Simulation summary

formula, symmetry, case, functional, remark, result, experiment
Ag2GeMgS4, "Ama2, orthorhombic", -, MACE-MPA-0+D3(BJ) (machine-learned potential), -, formation energy -0.59 eV per atom, -
rhombohedral Sb, -, -, PBEsol, -, volume 29.6 Å³ per atom, "volume 30.21 Å³/atom (299 K, diffraction)"
CPbSiSn, "R3m, rhombohedral", -, LDA, -, formation energy 0.48 eV per atom, -
Bi4GdLa3Pt4, "P-43m, cubic", "+1.5% uniaxial strain along [001], other dimensions held", PBE, -, mean distance to the nearest neighbour 2.993 Å; shortest distance from Gd to its first shell of neighbours 2.948 Å; longest distance from Gd to its first shell of neighbours 2.948 Å, -
CuPt-ordered AlAs2Ga, -, at 1 GPa, MACE-MPA-0 (machine-learned potential), without LO-TO splitting, highest zone-center phonon 337 cm⁻¹, -
HfO4Zr, "P-4m2, tetragonal", "+3.6% biaxial strain in the (001) plane, other dimensions held", PBE, -, mean distance to the nearest neighbour 2.107 Å; shortest distance from Zr to its first shell of neighbours 2.110 Å; longest distance from Zr to its first shell of neighbours 2.110 Å, -
AlC2NbTi2, "P3m1, trigonal", at 6 GPa, PBE, -, volume 12.6 Å³ per atom, -
HISe2Y2, "Pmm2, orthorhombic", "+3% biaxial strain in the (010) plane, other dimensions held", PBEsol, -, "energy relative to the unstrained cell 10.98 meV/atom; mean in-plane stress, positive in tension 2.405 GPa", -